DFT results

PET-MAD-S 1.6 (machine-learned potential) run on rhombohedral Mg2Cd5STe6 [R3m, no. 160], (0001) biaxial strain, ε = -1.2% finished: average volume per atom = 32.7 Å³ per atom
r2SCAN run on monoclinic Ta3Nb3As3Sb2P [C2, no. 5], (001) biaxial strain, ε = -0.75% finished: average volume per atom = 18.2 Å³ per atom
PBEsol run on monoclinic Ba2YAg5S6 [C2/m, no. 12], (010) biaxial strain, ε = +0.5% finished: energy relative to the unstrained structure = 0.386 meV per atom, ⟨σ∥⟩ (tension positive) = 0.556 GPa
HISS run on tetragonal Ag2In2SnSb [P-4m2, no. 115] finished: average volume per atom = 25.0 Å³ per atom
r2SCAN+rVV10+SOC run on wulfenite (PbMoO4) [I41/a], at 6 GPa finished: computed Eg (direct) = 2.642 eV
HSE06 run on orthorhombic TiTaGe2 [Pmmm, no. 47] finished: computed Eg = 0.00 eV
rev-vdW-DF2 run on tetragonal Ti3Au [I4/mmm, no. 139], using the Ti3Cu cell parameters finished: near-Fermi-level density of states (DOS, window half-width ≈ 0.2 eV) = 1.314 states/eV per atom
LDA run on ZrTiAgIn [P4mm], on the lattice of ZrTiCuIn finished: near-Fermi-level density of states (DOS, window half-width ≈ 0.2 eV) = 0.769 states/eV per atom
LDA run on δ-WN [P-6m2, no. 187], +2% biaxial strain in (10-10), no Poisson relaxation finished: near-Fermi-level density of states (DOS, window half-width ≈ 0.2 eV) = 0.512 states/eV per atom, mean Fermi velocity ⟨vF⟩ = 7.131 10⁵ m/s, energy relative to the unstrained structure = 24.54 meV per atom, ⟨σ∥⟩ (tension positive) = 19.07 GPa
PBEsol run on pyrochlore Sc2Si2O7 [Fd-3m, no. 227], (111) biaxial strain, ε = -2% finished: average volume per atom = 8.9 Å³ per atom; vs observed: unstrained Sc2Si2O7 (C2/m): volume = 11.47 Å³/atom (diffraction)
PBEsol+DMFT run on tetragonal AlZr3Ti2 [P4/mmm, no. 123] finished: largest long-lived d-shell local moment in the paramagnetic state = 0.247 μ_B, maximum equal-time d-shell moment = 1.661 μ_B, QP mass enhancement = 1.124
PET-OMAD-S (machine-learned potential) run on orthorhombic Ge2SiN4 [Imma, no. 74], (001) biaxial strain, ε = -0.75% finished: energy relative to the unstrained structure = 1.570 meV per atom, ⟨σ∥⟩ (tension positive) = -3.580 GPa